1. CaSb₂O₄ [C2/m], nanosheet, 1 layer thick: HISS computed minimum direct band gap 4.827 eV, hole effective mass (harmonic mean over directions) 0.789 mₑ
2. ordered GaAs₀.₅Sb₀.₅ [I4̄2d]: HSE06 computed minimum direct band gap 0.953 eV [experiment: GaAs0.5Sb0.5 (alloy, F-43m): band gap 0.81 eV]
3. ZrKF₅(001) surface [Immm], thickness t = 13.7 Å: vdW-DF2 computed minimum direct band gap 6.035 eV
4. AuAsO₄(100) surface [I4̄], thickness t = 12.1 Å: GGA-PBEsol computed minimum direct band gap 1.750 eV
5. Ca₂SrO₃(101̄0) surface [P3̄m1], thickness t = 6.0 Å: r²SCAN computed minimum direct band gap 0.902 eV
6. BaSrTe2 [R3m], (11-20) surface, 9.4 Å film: HISS computed minimum direct band gap 2.857 eV
7. SnLa₂BaO₆ [P2₁/c]: HSE06 computed minimum direct band gap 5.383 eV
8. NbCuK₂Se₄ [Fddd]: HISS computed minimum direct band gap 3.006 eV
9. Hf3Se4Te2 [C2/m], sheet, 2 layers: HSE06+D3 computed minimum direct band gap 0.835 eV
10. Bi₂SSe₂(001) surface [Pnma], thickness t = 11.2 Å: HSE06 computed minimum direct band gap 2.024 eV
11. Al₃B₂As₅(100) surface [Imm2], thickness t = 7.4 Å: HSE06 computed minimum direct band gap 1.083 eV
12. RaI4 [P-1], (100) surface, 17.4 Å film: HISS computed minimum direct band gap 2.825 eV
13. famatinite-type In₀.₂₅Ga₀.₇₅N: GGA-PBEsol computed minimum direct band gap 0.974 eV [experiment: In0.25Ga0.75N (alloy, P63mc): band gap 2.55 eV (film, 105 nm, 295 K, optical transmission)]
14. YWN3 [Pmc21]: GGA-PBEsol computed minimum direct band gap 1.868 eV
15. Bi₃CuO₆(110) surface [P2/m], thickness t = 6.3 Å: HSEsol computed minimum direct band gap 1.924 eV
16. K2TiBr4I2 [C2/m], (001) surface, 6.2 Å film: MS0 computed minimum direct band gap 1.809 eV